lanthanum hexaboride (LaB6) (space group No. 221), +0.75% strain applied along the [001] axis / PBEsol / volume: 10.1 Å³ per atom [lab value: unstrained LaB6 (Pm-3m): volume 10.26 Å³/atom (diffraction)]
In3Ag (space group No. 139), +2% biaxial strain parallel to (001) / LDA / volume: 22.3 Å³ per atom
AlGa2PAs2 (space group No. 5), +0.75% biaxial strain parallel to (001) / MACE-MPA-0 (machine-learned potential) / volume: 22.7 Å³ per atom
In2CN (space group No. 166) / PBEsol / volume: 13.1 Å³ per atom